## Cs2HgZnP2 in #12
HSE06 results
atomic volume: 38 Å³/atom

## L12 Fe3Pt in #221
r2SCAN results
atomic volume: 13 Å³/atom
measured: volume 14.49 Å³/atom (diffraction)

## beta′-MoO3 in P21/c
r²SCAN+U results
atomic volume: 13 Å³/atom
measured: volume 13.34 Å³/atom (diffraction)

## SbTe2 in #164
r²SCAN+rVV10 results
atomic volume: 32 Å³/atom

## BeSbAs in P41212
r2SCAN results
atomic volume: 23 Å³/atom

## Ge31Si in #166
r2SCAN results
atomic volume: 23 Å³/atom

## LaScSb2 in R-3m
r2SCAN results
atomic volume: 30 Å³/atom

## Sc5Si3N in P63/mcm
r2SCAN results
atomic volume: 17 Å³/atom

## bismuth monoselenide in #139
rev-vdW-DF2 results
atomic volume: 30 Å³/atom
measured: BiSe (Fm-3m): volume 26.87 Å³/atom (diffraction)

## lithium triborate in #4
r2SCAN results
atomic volume: 7 Å³/atom
measured: LiB3O5 (Pna21): volume 8.98 Å³/atom (123 K, diffraction)

## NaGa2As2 in R-3m
r2SCAN results
atomic volume: 23 Å³/atom

## Sm2Hf2O7 in Fd-3m
r2SCAN results
atomic volume: 13 Å³/atom

## MoZnAl2 in #139
r2SCAN results
atomic volume: 15 Å³/atom

## NaBi3S4 in C2/m
optB86b-vdW results
atomic volume: 25 Å³/atom

## ZnAlP2N5 in #8
r2SCAN results
atomic volume: 11 Å³/atom

## Pb2Bi2O7 in #9
r2SCAN results
atomic volume: 16 Å³/atom